{"compound": "L12 LuAl3", "system": "(001) in-plane biaxial strain of -1%", "method": "DFT (PBEsol)", "remark": "without LO-TO splitting", "highest optical phonon frequency at Γ [cm-1]": 297}
{"compound": "In2GaPSb2", "space_group": "I-4m2", "system": "-1% uniaxial strain along [001]", "method": "r2SCAN meta-GGA", "remark": "without LO-TO splitting", "highest optical phonon frequency at Γ [cm-1]": 288}
{"compound": "SrBaH4", "space_group": "P4/mmm", "method": "MACE-MPA-0 (machine-learned potential)", "remark": "without LO-TO splitting", "highest optical phonon frequency at Γ [cm-1]": 980}
{"compound": "MgAg2SnS4", "space_group": "I-4", "method": "PET-OMAD-S (machine-learned potential)", "remark": "without LO-TO splitting", "highest optical phonon frequency at Γ [cm-1]": 342}
{"compound": "w-BN", "system": "(10-10) in-plane biaxial strain of -1%", "method": "DFT (PBEsol)", "remark": "without LO-TO splitting", "highest optical phonon frequency at Γ [cm-1]": 1131, "experiment": "unstrained BN (hexagonal, AA' stacking, P63/mmc): highest zone-centre phonon = 1366 cm⁻¹ (Raman spectroscopy)"}
{"compound": "HfSi5N8", "space_group": "I-4", "method": "PET-OMat-S (machine-learned potential)", "remark": "without LO-TO splitting", "highest optical phonon frequency at Γ [cm-1]": 934}
{"compound": "CoTi", "space_group": "Pm-3m, No. 221", "method": "DFT (PBEsol)", "remark": "without LO-TO splitting", "highest optical phonon frequency at Γ [cm-1]": 237}
{"compound": "NiAs-type MgS", "space_group": "P63/mmc, No. 194", "method": "AM05", "remark": "without LO-TO splitting", "highest optical phonon frequency at Γ [cm-1]": 411, "experiment": "MgS (Fm-3m): highest zone-centre phonon = 240 cm⁻¹ (infrared spectroscopy)"}
{"compound": "Pb3ZrSn2O9", "space_group": "Cmm2", "method": "MACE-MPA-0 (machine-learned potential)", "remark": "without LO-TO splitting", "highest optical phonon frequency at Γ [cm-1]": 697}
{"compound": "KScO2", "space_group": "R-3m, No. 166", "method": "PET-OMat-S (machine-learned potential)", "remark": "without LO-TO splitting", "highest optical phonon frequency at Γ [cm-1]": 509}
{"compound": "Cd2SSe", "space_group": "Pmn21", "system": "on the lattice of Sn2SSe", "method": "rVV10", "remark": "without LO-TO splitting", "highest optical phonon frequency at Γ [cm-1]": 242}
{"compound": "WMoSe4", "system": "2D form, +1.5% in-plane uniaxial strain perpendicular to the shortest lattice vector, other dimensions fixed", "method": "PET-MAD-S 1.6 (machine-learned potential)", "remark": "without LO-TO splitting", "highest optical phonon frequency at Γ [cm-1]": 338}